Simulation summary

| formula | space group | system | experimental value | functional | result |
|---|---|---|---|---|---|
| ZnPtSc | Cmcm, orthorhombic | - | - | DFT (r2SCAN) | plasma energy in r2SCAN 4.96 eV; resistivity at 300 K of a square wire 8 nm wide in r2SCAN 18.1 μΩ cm; phonon-limited resistivity at 77 K by Ziman's formula in r2SCAN 2.45 μΩ cm; Drude lifetime of the electrons at 300 K in r2SCAN 13.7 fs; rise of the phonon-limited resistivity with temperature at 300 K 0.359 % per K; ratio of the highest to the lowest resistivity by direction in r2SCAN 2.62 |
| inverse Heusler AlCoFe₂(100) surface | - | - | - | DFT (r2SCAN) | surface energy 2.3 J/m² |
| GaBiO₃ | Pcca, orthorhombic | - | - | r²SCAN+rVV10 | net moment 0.0 μB per atom |
| NaSrLaBr6 | P3 | - | - | HSE06, with r²SCAN's spin-orbit correction | theoretical band gap in the photodiode 4.97 eV |
| InCoF₆ | R-3, rhombohedral | - | - | DFT (r2SCAN) | net moment 0.0 μB per atom |
| AgGaTe2 | I-42d | - | volume 29.51 Å³/atom (diffraction) | DFT (r2SCAN) | volume 31 Å³ per atom |
| AgAlGeSe4 | I-4 | - | - | r²SCANh | electronic permittivity 6.45; lowest optical vibration at Γ 50 cm⁻¹; highest vibration at Γ, with the longitudinal shift 386 cm⁻¹ |
| wurtzite ZnSe | P63mc | - | band gap 2.8 eV (wurtzite, 300 K, direct) | hybrid DFT (HSE06) | theoretical band gap 2.4 eV |
| Ti₂Tb₂O₇ | Fd-3m, cubic | - | density 6700 kg/m³ | DFT (r2SCAN) | density 6.74 g/cm³; energy above competing phases 16 meV/atom |
| AlZnSbTe | Pmn2₁, orthorhombic | temperature: 300 | - | Boltzmann equation in the hybrid HSE06 | mean lattice thermal conductivity in HSE06 at 300 K 14.01 W/(m K); lattice thermal conductivity in its worst direction at 300 K by the Boltzmann equation in HSE06 13.43 W/(m K); ratio of the best direction's lattice thermal conductivity to the worst's at 300 K by the Boltzmann equation in HSE06 1.12; mean width of the phonons, as a share of their frequency, at 300 K by the Boltzmann equation in HSE06 0.73 %; share of the lattice thermal conductivity that is tunnelling between modes at 300 K by the Boltzmann equation in HSE06 0.33 % |
| BeHCl | Cmc21 | - | - | rev-vdW-DF2 | energy of formation -0.8 eV per atom |
| Lu₂O₄ | C2/m, monoclinic | - | - | DFT (r2SCAN) | volume 12 Å³ per atom |
| spinel ZnGa2O4 | Fd-3m | - | electronic permittivity 3.78 (single crystal, infrared ellipsometry) | HSE06 with independent particles | Abbe number on HSE06's bands 46.0; electronic permittivity by independent particles on HSE06's bands 3.42; absorption coefficient at 193 nm on HSE06's bands 15.41 per μm |
| Zn₂MgS₃ | Cmc2₁, orthorhombic | - | - | r²SCAN, of the electrons alone, at long wavelengths | birefringence 0.026; refractive index 2.183 |
| CuY₃SiSe₇ | P6₃, hexagonal | - | - | an optimally tuned hybrid with spin-orbit coupling | theoretical band gap 2.7 eV |
| Cu2ZnSnTeSe3 | P1 | - | - | DFT (r2SCAN) | shear modulus 26 GPa; Young's modulus 69 GPa |